DFT results

| Formula | Symmetry | Case | Method | Calculated minimum direct band gap [eV] | experimental value |
|---|---|---|---|---|---|
| α-Si3N4 | - | +0.5% (11-20) biaxial strain | r2SCAN | 5.381 | unstrained Si3N4 (P31c): optical gap 5.6 eV (powder, diffuse reflectance edge) |
| hexagonal Ge2Sb2Te5 | P-3m1, no. 164 | - | rev-vdW-DF2 | 0.284 | optical gap 0.5 eV (hexagonal) |
| O4 Si1 Ti1 | P2, no. 3 | -1.6% [010] uniaxial strain | PBEsol | 4.033 | - |
| Ba2 O6 Ti1 Zr1 | P4/mmm, no. 123 | - | PBE | 2.038 | - |
| In2 Mg1 Te4 | I-4, no. 82 | - | HSE06 | 1.887 | - |
| β-BiI | C2/m | started as C2/m (form 1) | AM05 | 0.603 | band gap 0.09 eV (ARPES) |
| Cu2Al2S3Se | C2 | - | PBE+D4 | 1.456 | - |
| Al2 B4 N3 P3 | Amm2, no. 38 | - | PBE+D3(BJ) | 1.329 | - |
| O3 Pb1 Sn1 | P4mm, no. 99 | - | HSEsol | 3.301 | O3 Pb1 Sn1 (Fd-3m): band gap 2.8 eV (powder, UV-vis diffuse reflectance) |
| tetragonal WO3 | P4/nmm, no. 129 | -1.5% (100) biaxial strain | PW91 | 0.375 | unstrained WO3 (P21/c): smallest direct gap 3.5 eV (direct optical gap, photoelectrochemical) |
| PbSn3O4 | - | sheet | PBE | 2.775 | - |
| orthorhombic GeS | Pnma, no. 62 | - | r2SCAN+rVV10 | 1.327 | smallest direct gap 1.7 eV (single crystal, 20 K, photoreflectance) |
| cubic perovskite RbPbCl3 | Pm-3m, no. 221 | P = 2 GPa | PW91 | 1.760 | - |
| Ga1 P1 S1 Zn1 | R3m, no. 160 | -1.5% (0001) biaxial strain | GW (G0W0 from PBE) | 2.800 | - |
| In2 S1 Se1 | - | nanosheet, both in-plane lattice constants changed by +1% | optB88-vdW | 1.462 | - |
| Ca1 Mg2 Sb2 | P-3m1, no. 164 | - | GW (G0W0 from PBE) | 2.031 | - |